Computed values

[GGA-PBEsol] ScGaInN3 in Pc, SL with (m, n) = (2, 2) (remark: doubtful): reciprocal of the direction-averaged inverse hole effective mass = 0.545 m₀
[LDA] TaAsP in P2/m, SL with (m, n) = (1, 1) (remark: doubtful: it includes the strain energy of another functional's geometry): formation energy = -0.61 eV/atom
[LAK] HfBiZn in Pmmn, SL with (m, n) = (2, 2): D(E) averaged from about 0.4 eV below to about 0.4 eV above EF = 0.449 states/eV per atom
[HSE06@PBE] WSSe, 2D form, 2L, θ = 0°, S-over-hollow registry: calculated band gap Eg = 1.47 eV
[PBE+D3(BJ)] WSeTe, 2D form, bilayer, 180° twist, Te on top of Se: calculated min. direct gap = 0.931 eV
[LDA] ordered Pb2CSn0.5Ge0.5 in P3m1, SL with (m, n) = (1, 1): D(E) averaged from about 0.4 eV below to about 0.4 eV above EF = 0.376 states/eV per atom
[PET-MAD-S 1.6 (machine-learned potential)] KNbO3 in Amm2: atomic volume = 13.1 Å³ per atom; vs experiment: volume 12.94 Å³/atom (diffraction)
[MS2] Sb2SeTe2, sheet, two layers, turned 180°, Te over Se (remark: doubtful): electron affinity (EA) = 5.01 eV
[GGA-PBEsol] ScTlS2 in R-3m: formation energy = -1.41 eV/atom
[PET-MAD-S 1.6 (machine-learned potential)] SnPbSi4Ge6 in Pmm2, SL with (m, n) = (1, 1): B0 = 66 GPa
[rSCAN] VSSe, 2D form (remark: doubtful): D(E) averaged from about 0.2 eV below to about 0.2 eV above EF = 0.835 states/eV per atom
[LDA] HfZrSeSTe2 in Pm, 2 + 2 superlattice: formation energy = -1.25 eV/atom